Computed values

[PBE] monoclinic Cu2SnS3, -2% biaxial strain in the (001) plane: lattice constant a = 6.575 Å, lattice constant b = 11.39 Å, lattice constant c = 6.814 Å, density = 4.710 g/cm³, mean distance to the nearest neighbour = 2.317 Å, shortest distance from Sn to its first shell of neighbours = 2.422 Å [measured: Cu2SnS3 (Cc): a = 6.653, b = 11.537, c = 6.665 Å (single crystal, single-crystal X-ray diffraction, on the paper's own axes); unstrained Cu2SnS3 (monoclinic, Cc): density = 4.708 g/cm³ (single crystal, X-ray density)]
[PET-OMat-S (machine-learned potential)] YGaAl2N4 [Cm, no. 8]: volume = 12.8 Å³/atom
[PET-MAD-S 1.6 (machine-learned potential)] Hf5ZrN6 [P2/m, no. 10]: volume = 11.7 Å³/atom
[MACE-MPA-0 (machine-learned potential)] Cs2PbSnI6 [P4/mmm, no. 123] (remark: without LO-TO splitting): highest zone-center phonon = 124 cm-1
[PBEsol] WC-type MoP, -1.5% biaxial strain in the (0001) plane: volume = 13.9 Å³/atom [measured: unstrained MoP (P-6m2): volume = 14.35 Å³/atom (diffraction)]
[PET-OMat-S (machine-learned potential)] Ge2SiC [Pmm2, no. 25], at 2.5 GPa: volume = 16.6 Å³/atom
[SCAN] GePb3C3Sn [P3m1], at 6 GPa: density of states within about 0.2 eV of the Fermi level = 0.187 states/eV per atom
[r2SCAN+D3(BJ)] P4S5 [P21/m, no. 11], +3.6% shear strain between [100] and [010]: mean distance to the nearest neighbour = 2.107 Å, shortest distance from S to its first shell of neighbours = 2.100 Å, longest distance from S to its first shell of neighbours = 2.129 Å
[PBEsol] FeNiB2 [Amm2, no. 38]: density of states within about 0.2 eV of the Fermi level = 0.458 states/eV per atom, mean Fermi velocity = 3.003 10⁵ m/s, spin polarisation near the Fermi level = 5.80 %, largest spin moment on one atom = 0.939 μB
[MACE-MPA-0 (machine-learned potential)] GaAl2N3 [Cm], +0.5% biaxial strain in the (001) plane: volume = 11.1 Å³/atom
[PBEsol] CrI3, atomically thin sheet: computed band gap = 1.23 eV
[r²SCAN] Sr2Ca2As2O [Cmm2, no. 35], -1% biaxial strain in the (100) plane: volume = 24.8 Å³/atom
[PBE] Mg4CdZnO6 [P-3m1]: electron effective mass = 0.31 m_e
[LDA] Cd3CSe [Pmmm, no. 47]: lowest optical phonon at the zone centre (negative if imaginary) = -55.40 cm⁻¹
[PBEsol] MgHgTe2 [P3m1]: volume = 33.9 Å³/atom
[SevenNet-l3i5 (machine-learned potential)] ScBi2FeO6 [R3, no. 146], +3% biaxial strain in the (0001) plane, other dimensions held: energy relative to the unstrained cell = 20.87 meV/atom, mean in-plane stress, positive in tension = 7.532 GPa
[GFN1-xTB (tight binding)] W6Ag [Fmmm, no. 69], -0.8% biaxial strain in the (100) plane: volume = 17.3 Å³/atom
[optB86b-vdW] cubic K2ReBr6 [Fm-3m], +1% biaxial strain in the (111) plane (remark: not the ground state): magnetic moment = 0.33 μB/atom
[PBEsol] AgMg2GaSe4 [Pmn21, no. 31], +3.6% biaxial strain in the (010) plane: electron effective mass = 0.13 m_e
[r2SCAN+rVV10] AlB3N3As [P3m1], at 1 GPa: density of states within about 0.2 eV of the Fermi level = 0.198 states/eV per atom
[MACE-MPA-0 (machine-learned potential)] γ-Sn3N4: lowest optical phonon at the zone centre (negative if imaginary) = 95.41 cm⁻¹
[PBE] TaNbC2 [P-6], -2.4% biaxial strain in the (0001) plane: computed band gap = 0.00 eV
[PBE] TiGe [R-3m, no. 166]: density of states within about 0.2 eV of the Fermi level = 0.882 states/eV per atom
[LDA] Ge-IV: lattice constant a = 6.883 Å, density = 5.917 g/cm³, mean distance to the nearest neighbour = 2.433 Å [measured: a = 6.932 Å (BC8, 298 K, metastable, recovered from high pressure, powder X-ray diffraction), density = 5846 kg/m³ (δ, cubic, metastable, decompressed from high pressure)]